| Crystal | Symmetry | Case | Theory | Remark | Result | experiment |
|---|---|---|---|---|---|---|
| HgEuGe | Imm2 | - | PBE+U | - | largest on-site spin moment 6.760 μB | - |
| WNiSr₂O₆ | I4/m | - | vdW-DF-cx | - | largest on-site spin moment 1.563 μB | ordered moment = 1.9 μB (tetragonal B-site ordered double perovskite, for Ni, 1.5 K, neutron powder diffraction) |
| MnLi₂GeSe₄ | I4̄2m | up-up-down magnetic order | hybrid DFT (HSE06) | - | largest on-site spin moment 4.410 μB; ΔE vs. the calculation with initially parallel spins -4.396 meV per Mn atom | - |
| SnNiLa₂O₆ | P4/mmm | under 4.5 GPa | LAK | - | largest on-site spin moment 1.699 μB | - |
| VNaCs₂ClF₅ | I4mm | ferromagnetic order | MVS | - | largest on-site spin moment 1.801 μB | - |
| cubic VSrO₃ | Pm3̄m | shear strain of +2.25% between the [110] and [001] directions | hybrid DFT (HSE06) | - | largest on-site spin moment 0.854 μB | - |
| NiGeO₃ | R3̄ | at the lattice parameters of NiTiO₃ | DFT (r2SCAN) | - | largest on-site spin moment 1.686 μB | - |
| RhCo₂PdO₆ | R3 | R3 ordering, 100% unlike pairs | SOGGA11 | - | largest on-site spin moment 0.401 μB | - |
| ZrMnY₂S₆ | R3 | biaxial ε∥ = -1.6%, (101̄0) plane | DFT (r2SCAN) | - | largest on-site spin moment 4.391 μB; energy difference ΔE with respect to the unstrained lattice 3.678 meV per atom; average in-plane stress (tensile positive) -1.563 GPa | - |
| RbCrS2O8 | P-3 | - | Hartree-Fock | - | largest on-site spin moment 2.924 μB | - |
| AuUSb₂ | P4/nmm | biaxial ε∥ = +3%, (001) plane | hybrid DFT (HSE06) | doubtful: the result may have an error that comes from the set-up or the analysis | largest on-site spin moment 2.275 μB | - |
| CoAuNa₂O₄ | Pm | biaxial ε∥ = -1%, (100) plane | DFT (r2SCAN) | - | largest on-site spin moment 1.675 μB | - |
| MnTlAgTe₂ | F222 | under 0.5 GPa | DFT-PBEsol | - | largest on-site spin moment 3.890 μB | - |
| FeSr₂O₄ | I4/mmm | moments aligned ↑↑↓↓ | hybrid DFT (HSE06) | - | largest on-site spin moment 3.564 μB | FeSr2O4 (I4/mmm): ordered moment = 2.65 μB (for Fe, 1.8 K, neutron powder diffraction) |
| CuAs₂O₆ | P1̄ | - | vdW-DF | - | largest on-site spin moment 0.558 μB | - |
| NiFeF₆ | R3̄ | at the lattice parameters of FePdF₆ | MVS | - | largest on-site spin moment 4.000 μB | - |
| RhMnCl₆ | C2 | magnetic ordering: 120° spiral | rev-vdW-DF2 | - | largest on-site spin moment 3.647 μB; ΔE vs. the calculation with initially parallel spins 0.185 meV per Mn atom | - |
| C10H2CuF12O4 | P-1 | - | optB86b-vdW | - | largest on-site spin moment 0.564 μB | - |
| VHf₃Se₈ | R3̄m | - | HSE06+D3(BJ) | doubtful | largest on-site spin moment 1.765 μB | - |
| WCr2PtC | P4/mmm | - | HSE03 | - | largest on-site spin moment 2.621 μB | - |
| BiMn₂Na₃O₆ | C2 | +2.25% biaxial strain in (001), no Poisson relaxation | DFT-PBEsol | - | largest on-site spin moment 3.485 μB; energy difference ΔE with respect to the unstrained lattice 8.726 meV per atom; average in-plane stress (tensile positive) 5.205 GPa | - |
| SnPu₃ | P4mm | biaxial ε∥ = +1.5%, (100) plane | HSE03 | doubtful: the result may have an error that comes from the set-up or the analysis | largest on-site spin moment 5.239 μB | - |
| Mn₂GeBr₆ | P3̄1m | - | SOGGA11-X | - | largest on-site spin moment 4.587 μB | - |
| ZrFe₂SrO₆ | P4/mmm | - | HSEsol | - | largest on-site spin moment 2.120 μB | - |